First-principles data

Task: estimate the BEEF-vdW result for RuIr₃ (P6̄m2).
Answer: volume 14.5 Å³ per atom

Task: estimate the GFN1-xTB (tight binding) result for rock-salt AgCl (Fm-3m) (+1.6% uniaxial strain along [111]).
Answer: volume 21.7 Å³ per atom
Experimentally, unstrained AgCl (Fm-3m) has a volume of 21.33 Å³/atom (diffraction).

Q: What does r²SCAN give for V2MoO8 (Cmm2) (+1% uniaxial strain along [001])?
A: The volume is 13.2 Å³ per atom.
Measurements on unstrained V2MoO8 (Cmm2) find a volume of 13.18 Å³/atom (diffraction).

Q: What does PET-OMat-S (machine-learned potential) give for BaCoS₂O₈ (C2/m)?
A: The volume is 14.6 Å³ per atom.

Q: What does PBE0 give for CsCl₂ (C2/m)?
A: The volume is 43.0 Å³ per atom.

Q: What does PET-OMat-S (machine-learned potential) give for Ga₂Al₅As₅Sb₂ (R3m)?
A: The volume is 25.3 Å³ per atom.

Q: What does HSE give for Ca₂SeF₂ (I4/mmm)?
A: The volume is 17.7 Å³ per atom.

Q: What does r²SCAN give for NiCuTe (F4̄3m) (pressurized to 15 GPa)?
A: The volume is 14.9 Å³ per atom.

Task: estimate the PET-MAD-S 1.6 (machine-learned potential) result for B₂PAs (P4̄m2).
Answer: volume 12.6 Å³ per atom

Task: estimate the WC result for Ca₃Ag₂Zn (Cmmm).
Answer: volume 23.9 Å³ per atom

Q: What does r²SCAN give for BaSrI₂Cl₂ (R3m)?
A: The volume is 38.7 Å³ per atom.

Q: What does r²SCAN give for LiVCoAl (F4̄3m) ((001) biaxial strain, ε = +1.2%)?
A: The volume is 11.9 Å³ per atom.

Task: estimate the GGA-PBEsol result for Ni2AgGa2 (P-3m1).
Answer: volume 14.3 Å³ per atom

Q: What does LDA give for AgCuAl₄ (R3̄m)?
A: The volume is 16.6 Å³ per atom.

Q: What does GGA-PBEsol give for Ba₂IrAgC (P4/mmm)?
A: The volume is 25.6 Å³ per atom.

Q: What does HSE give for Zn₂Hg₂SeS₃ (P1)?
A: The volume is 23.5 Å³ per atom.

Q: What does HSE06+D3(BJ) give for CdPbSeTe (P3m1) (pressurized to 1.5 GPa)?
A: The volume is 30.4 Å³ per atom.

Task: estimate the r²SCAN result for HfTiMnPd (P4mm).
Answer: volume 15.5 Å³ per atom

Task: estimate the r²SCAN result for half-Heusler TiPtGe (F-43m) (+1.5% biaxial strain in the (110) plane).
Answer: volume 17.8 Å³ per atom

Task: estimate the r²SCAN result for B20 PtAl (P2₁3).
Answer: volume 14.5 Å³ per atom

Task: estimate the HSE result for TaTi₅C₃ (P31m).
Answer: volume 13.1 Å³ per atom

Q: What does HSE give for AgNb₃O₈ (C2/c)?
A: The volume is 12.6 Å³ per atom.
Experimentally, AgNb3O8 (Ibam) has a volume of 11.16 Å³/atom (diffraction).

Q: What does r²SCAN give for Li₃Ag₃Sb₂O₈ (R3)?
A: The volume is 13.3 Å³ per atom.

Q: What does HSE give for Nb4VZn (Amm2)?
A: The volume is 16.5 Å³ per atom.

Q: What does GGA-PBEsol give for CdZn₃O₄ (P4̄m2) (uniaxial strain ∥ [001]: +0.5%)?
A: The volume is 12.7 Å³ per atom.

Task: estimate the PET-OMat-S (machine-learned potential) result for Pb₅S₂Se₂Te (R3m).
Answer: volume 29.8 Å³ per atom

Q: What does r²SCAN give for CuAl2-type In₂Cu (I4/mcm)?
A: The volume is 19.5 Å³ per atom.

Task: estimate the GGA-PBEsol result for CdO (R3m).
Answer: volume 16.1 Å³ per atom
When CdO (Fm-3m) is measured, the volume is 12.95 Å³/atom (diffraction).

Q: What does GGA-PBEsol give for ZrTi5O6 (P-62m)?
A: The volume is 10.4 Å³ per atom.

Q: What does r²SCAN give for D022 TaAl₃?
A: The volume is 15.6 Å³ per atom.
In experiments on TaAl3 (I4/mmm), the volume is 15.75 Å³/atom (293 K, diffraction).

Q: What does rVV10 give for SbP (P3̄m1)?
A: The volume is 28.5 Å³ per atom.

Task: estimate the GGA-PBEsol result for LiAcPb₂Se₄ (I4/mmm).
Answer: volume 28.0 Å³ per atom